First-principles data

| compound | space group | system | method | remark | result | observed |
|---|---|---|---|---|---|---|
| NbSi3C4 | R3m | (11-20) surface, 6.3 Å film | PBEsol | - | surface formation energy 2.34 J/m^2 | - |
| Mg3ZnCd2Te6 | Cm | (010) surface, 6.8 Å film | r2SCAN | - | surface formation energy 0.36 J/m^2 | - |
| ordered Hg0.5Zn0.5Se0.5Te0.5 | #156 | (11-20) face, 10.8 Å film | PBEsol+D3(BJ) | - | E_vac − E_CBM 4.51 eV | - |
| Pa3Sb4 | #220 | Hf_Pa center, 1 in 12 | r2SCAN | - | unit cell dimension a 9.111 angstrom; average nearest-neighbor distance at the 8-coordinate dopant site 3.091 angstrom; volume change per atom -1.067 % | - |
| 2H-lanthanum dibromide | - | nanosheet, 4 layers | r2SCAN+D3(BJ) | - | electronic DOS in a window of about ±0.2 eV centered on the Fermi energy 1.447 states/eV per atom | - |
| Pd2SrAs2 | #139 | (100) face, 6.7 Å film | PBE | - | electronic DOS in a window of about ±0.2 eV centered on the Fermi energy 0.487 states/eV per atom | - |
| Ge2Sn3 | C2/m | neutral Sn vacancy (next to 4 Sn), 30-atom cell, Sn-rich | r2SCAN | - | formation enthalpy 1.55 eV | - |
| wurtzite MgTe | P63mc | (10-10) surface, 4.0 Å film | PBE+D3(BJ) | doubtful: it includes the strain energy of another functional's geometry | surface formation energy 0.39 J/m^2 | - |
| Sc2CS | P3m1 | - | PBE | - | average volume per atom 20.0 Å^3/atom | - |
| YIn2GaN4 | Cm | (010) surface, 8.9 Å film | HSE06@PBE | - | calculated bandgap 1.57 eV | - |
| NiCoSi4 | #59 | (100) face, 5.7 Å film | PBE | - | work function 4.90 eV | - |
| Al2Bi2Cu2S3Cl8 | #176 | - | HSEsol | - | calculated largest energy gap near the Fermi level 2.184 eV; calculated gap between the highest occupied and lowest unoccupied levels 2.184 eV | - |
| CdSn2SeTe2 | #156 | Cl_Se center, 1 in 4 | r2SCAN | - | electronic DOS in a window of about ±0.4 eV centered on the Fermi energy 0.197 states/eV per atom | - |
| TiCoO3 | R-3 | - | PBE+U | - | largest single-site spin moment (m_max) 2.621 μB | ordered moment 3.08 μB (for Co, at 1.5 K, by neutron diffraction, on a powder) |
| ordered PbS0.5Se0.5 | #166 | Sb_Pb center, under +1.5% of biaxial strain in the (0001) plane ({111} on the underlying cubic axes), 1 in 14 | PBE | doubtful: it includes the strain energy of another functional's geometry | ΔE_sub 0.97 eV | - |
| titanium monoselenide | #62 | (001) face, 6.3 Å film | r2SCAN | - | surface formation energy 0.85 J/m^2 | - |